{"compound": "Ti3B", "space_group": "Pmn2_1, orthorhombic", "method": "r2SCAN meta-GGA", "mean atomic volume [Å^3/atom]": 14.0}
{"compound": "Cu6ZnSn", "space_group": "P-6m2", "method": "r2SCAN meta-GGA", "mean atomic volume [Å^3/atom]": 13.0}
{"compound": "NaRh2NbO6", "space_group": "Pnma, orthorhombic", "method": "r2SCAN+rVV10", "mean atomic volume [Å^3/atom]": 11.2}
{"compound": "Ni3V2O6", "space_group": "C2/m, monoclinic", "method": "r2SCAN meta-GGA", "mean atomic volume [Å^3/atom]": 9.8}
{"compound": "Zn3(PO4)2 (trizinc bis(orthophosphate))", "space_group": "P2_1/c, monoclinic", "method": "r2SCAN meta-GGA", "mean atomic volume [Å^3/atom]": 11.1, "measured": "Zn3(PO4)2 (C2/c): volume 12.80 Å³/atom (diffraction)"}
{"compound": "Sc8Ti10N21", "space_group": "C2/m, monoclinic", "method": "r2SCAN meta-GGA", "mean atomic volume [Å^3/atom]": 10.9}
{"compound": "D03 tricopper antimonide", "system": "NSP calculation", "method": "r2SCAN+rVV10", "mean atomic volume [Å^3/atom]": 14.5}
{"compound": "MgZrO3 (magnesium zirconate)", "space_group": "R3c, rhombohedral", "method": "r2SCAN+U", "mean atomic volume [Å^3/atom]": 11.5}
{"compound": "TaMoO", "space_group": "P2_1/c, monoclinic", "method": "r2SCAN meta-GGA", "mean atomic volume [Å^3/atom]": 14.4}
{"compound": "TiSO4", "space_group": "P1, triclinic", "method": "r2SCAN+U+rVV10", "mean atomic volume [Å^3/atom]": 15.1}
{"compound": "ZrNb2O7", "space_group": "C2/c, monoclinic", "method": "r2SCAN meta-GGA", "mean atomic volume [Å^3/atom]": 12.4}
{"compound": "CuGaGeP3", "space_group": "P2_1/c, monoclinic", "method": "r2SCAN+rVV10", "mean atomic volume [Å^3/atom]": 18.9}
{"compound": "LaMg3InAs4", "space_group": "P-42m", "method": "r2SCAN+rVV10", "mean atomic volume [Å^3/atom]": 28.3}
{"compound": "orthorhombic I", "space_group": "Cmce", "method": "r2SCAN+rVV10", "mean atomic volume [Å^3/atom]": 41.0, "measured": "volume 42.63 Å³/atom (diffraction)"}
{"compound": "BaV2Se4", "space_group": "I422, tetragonal", "method": "r2SCAN meta-GGA", "mean atomic volume [Å^3/atom]": 29.6}
{"compound": "TlRuO3", "space_group": "R-3, rhombohedral", "method": "r2SCAN meta-GGA", "mean atomic volume [Å^3/atom]": 16.8}